HSE06 gives TiZr (I4/mmm) a calculated bandgap of 0.00 eV. r2SCAN gives calcium metagermanate perovskite (Pnma, no. 62) (-2.25% isotropic strain within the (100) plane) a V/N of 10.1 A^3/atom. Experimentally, unstrained CaGeO3 (Pnma) has a volume of 10.32 Å³/atom (diffraction). WC predicts that Mn2FeZn (P4/mmm, no. 123) has an electronic DOS in a window of about ±0.2 eV centered on the Fermi energy of 0.753 states/eV per atom, an average Fermi velocity of 2.586 10⁵ m/s, a spin polarization P close to the Fermi level of 34.72 % and a maximum local spin moment of 2.235 μB. HSE06 gives Cs3TaS2Se2 (Fmm2, no. 42) a calculated smallest direct gap of 3.419 eV. r2SCAN predicts that LiMgZrAu (F-43m, no. 216) has a κ_l,avg (300 K) of 8.716 W/m-K and a direction-averaged lattice contribution to the thermal conductivity at 300 K with every element isotopically pure of 8.938 W/m-K. PET-OMAD-S (machine-learned potential) predicts that half-Heusler HfPtGe has a lowest optical phonon frequency at Γ (imaginary shown as negative) of 169.5 1/cm, a κ_l,avg (300 K) of 17.37 W/m-K and a direction-averaged lattice contribution to the thermal conductivity at 300 K with every element isotopically pure of 17.74 W/m-K. PET-MAD-S 1.6 (machine-learned potential) predicts that TaTiPd2 (P4mm) has a K_0 of 159 GPa. PBEsol predicts that tantalum pentoxide (Fdd2, no. 43) (at the lattice parameters of V2O5) has a static dielectric constant κ of 31.1. In experiments on unstrained Ta2O5 (phase not stated), the static permittivity is 27 (293 K). PBEsol gives AgSc3As2Se2 (P-4m2) (remark: without LO-TO splitting) a highest phonon wavenumber at q = 0 (without LO–TO splitting) of 280 1/cm. HISS+SOC predicts that ordered Hf0.5Zr0.5Rh3 (P4/mmm, no. 123) has an electronic DOS in a window of about ±0.2 eV centered on the Fermi energy of 0.501 states/eV per atom. PBEsol predicts that HfZnNiAl (F-43m, no. 216) has a lowest optical phonon frequency at Γ (imaginary shown as negative) of 131.0 1/cm and a conduction-electron mean free path at 300 K of 4.716 nm. HSE03 gives HfWZn4 (F-43m) a calculated bandgap of 0.00 eV.